| Formula | Symmetry | Case | Method | Remark | Result | experiment |
|---|---|---|---|---|---|---|
| tetragonal Y$_{2}$HoO$_{4}$I | #123 | - | mBEEF | - | hole mass (harmonic mean over directions) 1.163 m_e; largest spin moment on one atom 3.835 μB | - |
| tetragonal Be$_{2}$SSe | #122 | (100) in-plane biaxial strain of -3%, no out-of-plane cell relaxation | PBEsol | - | hole mass (harmonic mean over directions) 0.406 m_e; energy relative to the unstrained cell 20.07 meV/atom; mean in-plane stress, positive in tension -6.995 GPa | - |
| rhombohedral NiBaF$_{6}$ | #166 | +3% (0001) biaxial strain | AM05 | - | hole mass (harmonic mean over directions) 5.956 m_e | - |
| monoclinic Bi$_{6}$Se$_{4}$S$_{2}$Te$_{3}$ | #12 | - | r2SCAN+D3(BJ) | - | hole mass (harmonic mean over directions) 0.398 m_e; energy relative to the Cm order 0.170 meV/atom | - |
| tetragonal GaHg$_{2}$NaS$_{4}$ | #121 | +2.25% (001) biaxial strain | SOGGA | - | hole mass (harmonic mean over directions) 0.299 m_e; energy relative to the unstrained cell 2.653 meV/atom; mean in-plane stress, positive in tension 0.797 GPa | - |
| chalcopyrite GaCuS$_{2}$ | #122 | [110] axis strained uniaxially by -3% | PBEsol+D3 | - | hole mass (harmonic mean over directions) 0.399 m_e | unstrained GaCuS2 (I-42d): hole mass 0.69 m_e (single crystal, Hall-effect analysis) |
| Se2S | P1 | -3.6% biaxial strain in the (001) plane | rev-vdW-DF2 | - | hole mass (harmonic mean over directions) 0.585 m_e; energy relative to the unstrained cell 5.373 meV/atom; mean in-plane stress, positive in tension -0.868 GPa | - |
| orthorhombic HfO$_{2}$ | #31 | shear strain of +1.12% between the [100] and [010] directions | MVS | doubtful | hole mass (harmonic mean over directions) 2.961 m_e | - |
| InGa5Al2As8 | C2 | at 1.5 GPa | PBEsol | - | hole mass (harmonic mean over directions) 0.121 m_e | - |
| monoclinic Zn$_{4}$SeTe$_{2}$S | #8 | uniaxial strain ∥ [001]: +1.6%, transverse dimensions constant | optB88-vdW | - | hole mass (harmonic mean over directions) 0.255 m_e; energy relative to the unstrained cell 1.812 meV/atom; uniaxial stress, positive in tension 1.452 GPa | - |
| Be6CdHgTe8 | F-43m | - | SCAN | - | hole mass (harmonic mean over directions) 0.261 m_e; median energy of the optical transitions 5.048 eV | - |
| thoreaulite (SnTa$_{2}$O$_{6}$) | - | - | r2SCAN | - | hole mass (harmonic mean over directions) 1.154 m_e | - |
| monoclinic Na$_{3}$Rb$_{2}$Br$_{5}$ | #12 | [001] axis strained uniaxially by -1% | r2SCAN | - | hole mass (harmonic mean over directions) 1.387 m_e; energy relative to the unstrained cell 0.258 meV/atom; uniaxial stress, positive in tension -0.230 GPa | - |
| Na2InBiBr6 | R3 | - | LDA | doubtful | hole mass (harmonic mean over directions) 2.034 m_e | - |
| orthorhombic TiSSe | #24 | [010] axis strained uniaxially by -1% | WC | - | hole mass (harmonic mean over directions) 0.751 m_e | - |
| Au8SiGe3S12 | P1 | on the lattice of Ag8SiGe3S12 | r2SCAN | - | hole mass (harmonic mean over directions) 1.104 m_e | - |